DFT results

lithium indium oxide (space group No. 129) was studied in r2SCAN, where its ΔHf equals -1.8 eV per atom.

LuSnSbO6 (space group No. 149) was studied in r2SCAN, where its ΔHf equals -2.3 eV per atom.

Within r2SCAN, intermetallic Ta3Mn7FeAl (space group No. 156) is found to have a ΔHf of -0.1 eV per atom.

Sc7GeS5 (space group Cmcm) was studied in r2SCAN, where its ΔHf equals -1.8 eV per atom.

Within r2SCAN, Cu2SnSe2S (space group No. 36) is found to have a ΔHf of -0.4 eV per atom.

RbBiSe2 (rubidium bismuth selenide) (space group No. 166) was studied in r²SCAN+rVV10, where its ΔHf equals -0.9 eV per atom.

NaAgGa2O4 (sodium silver gallium oxide) (space group No. 4) (no spin) was studied in r2SCAN, where its ΔHf equals -1.7 eV per atom.

Y3ScO6 (yttrium scandium oxide) (space group No. 206) was studied in r2SCAN, where its ΔHf equals -3.8 eV per atom.

Within r2SCAN, intermetallic Au2RuSn (space group No. 123) is found to have a ΔHf of 0.1 eV per atom.

V3CSb (space group No. 63) was studied in r2SCAN, where its ΔHf equals -0.4 eV per atom.

Within r²SCAN+U, LiFeSi4O10 (space group No. 13) is found to have a ΔHf of -2.8 eV per atom.

Within r2SCAN, Sr2EuTaO6 (strontium europium tantalum oxide) (space group No. 148) is found to have a ΔHf of -3.2 eV per atom.

ScCu2Si2 (space group I4/mmm) was studied in r2SCAN, where its ΔHf equals -0.5 eV per atom.

Within r²SCAN+rVV10, SrZrGeO5 (space group No. 15) is found to have a ΔHf of -3.0 eV per atom.

pyrochlore Ho2V2O7 was studied in r²SCAN+U+rVV10, where its ΔHf equals -3.3 eV per atom.

LaIr3Ge2 (lanthanum iridium germanide) (space group No. 191) was studied in r2SCAN, where its ΔHf equals -0.7 eV per atom.

D024 ZrPd3 (space group No. 194) was studied in r2SCAN, where its ΔHf equals -0.8 eV per atom. When it is measured, the formation enthalpy is -337.6 kJ/mol (powder, direct synthesis calorimetry).

sodium silicide (space group No. 15) was studied in r²SCAN+rVV10, where its ΔHf equals -0.1 eV per atom.

MnCr2O8 (manganese chromium oxide) (space group No. 147) was studied in HSE06+D3, where its ΔHf equals -1.4 eV per atom.

Within r2SCAN, V5B6 (space group Cmmm) is found to have a ΔHf of -0.9 eV per atom.

Within r2SCAN, Nb6PdPt (space group Pm-3) is found to have a ΔHf of -0.3 eV per atom.

Within r²SCAN+D4, Hf3Te2 (hafnium telluride) (space group No. 139) is found to have a ΔHf of -0.7 eV per atom.

intermetallic Nb2MoRu (space group No. 225) was studied in r2SCAN, where its ΔHf equals -0.3 eV per atom.

arsenopyrite-type RuSbTe was studied in r2SCAN, where its ΔHf equals -0.4 eV per atom.